We ran SevenNet-0 (machine-learned potential) on Mo2Ru3 (space group P-3m1) (under 5 GPa) and found that its volume is 15 Å³/atom.

When WReSe4 (space group P-6m2) is calculated with PBE+D3(BJ), the volume is 20 Å³/atom.

We ran PBEsol on ordered KTa0.5Nb0.5O3 (space group Pm) and found that its volume is 13 Å³/atom.

When GaAlO3 (space group R3c) (uniaxial [1-100] strain of -0.5%) is calculated with PBEsol, the volume is 9 Å³/atom.

When Cr3MnGaSn (space group P4mm) is calculated with PBEsol, the volume is 13 Å³/atom.

When cubic perovskite CsCaBr3 (space group Pm-3m) is calculated with PET-MAD-S 1.6 (machine-learned potential), the volume is 37 Å³/atom.

We ran PBE on TiMo2SnS8 (space group C2/m) (biaxial ε∥ = +1.6%, (001) plane) and found that its volume is 21 Å³/atom.

When TiCo2Al (space group P4/mmm) is calculated with MACE-MPA-0 (machine-learned potential), the volume is 12 Å³/atom.

When CsRbSCl6 (space group P4_2/mmc) is calculated with PBEsol, the volume is 28 Å³/atom.

When WMoS2Se2 (space group P-6m2) (-1% uniaxial strain along [1-100]) is calculated with PBE+D3(BJ), the volume is 18 Å³/atom.

When TiRu3Al6 (space group Amm2) (biaxial ε∥ = +1%, (010) plane) is calculated with PBEsol, the volume is 14 Å³/atom.

When CoAg (space group Pmmn) is calculated with MACE-MPA-0 (machine-learned potential), the volume is 15 Å³/atom.

We ran PBE+D3(BJ) on WMoSe3Te (space group P3m1) and found that its volume is 21 Å³/atom.

When ordered NbWS3.5Se0.5 (space group P3m1) (uniaxial [1-100] strain of -3%) is calculated with PBE+D3(BJ), the volume is 18 Å³/atom.

When SrZn2Ge2 (space group I4/mmm) (biaxial ε∥ = -2%, (001) plane) is calculated with r2SCAN, the volume is 20 Å³/atom.

When B1 HfN is calculated with AM05, the volume is 11 Å³/atom. Measurements on it find a volume of 11.53 Å³/atom (diffraction).

When B2 VRu (space group Pm-3m) is calculated with PBEsol, the volume is 13 Å³/atom. In experiments on it, the volume is 13.50 Å³/atom (diffraction).

When Li2NbBiO6 (space group R-3) (+0.8% biaxial strain in the (0001) plane) is calculated with PET-OMat-S+D3(BJ) (machine-learned potential), the volume is 12 Å³/atom.

We ran optB86b-vdW on SrPbNb2O6 (space group P4/mmm) and found that its volume is 13 Å³/atom.

We ran PBE+D3(BJ) on 2H-WSe2 (space group P6_3/mmc) (biaxial ε∥ = +1.2%, (0001) plane) and found that its volume is 20 Å³/atom. In experiments on unstrained WSe2 (P63/mmc), the volume is 20.15 Å³/atom (diffraction).

We ran MACE-MPA-0 (machine-learned potential) on BaSnP2O8 (space group C2/m) and found that its volume is 15 Å³/atom. Experiment gives BaSnP2O8 (C2/m) a volume of 14.13 Å³/atom (293 K, diffraction).

When ordered In0.25Ga0.75Sb (space group R3m) (under 2 GPa) is calculated with vdW-DF-C09, the volume is 30 Å³/atom.

We ran r2SCAN on TaNi3 (space group Fm-3m) and found that its volume is 12 Å³/atom. Experimentally, TaNi3 (Pmmn) has a volume of 12.34 Å³/atom (diffraction).

We ran MACE-MPA-0 (machine-learned potential) on TaMo2 (space group P-3m1) and found that its volume is 16 Å³/atom.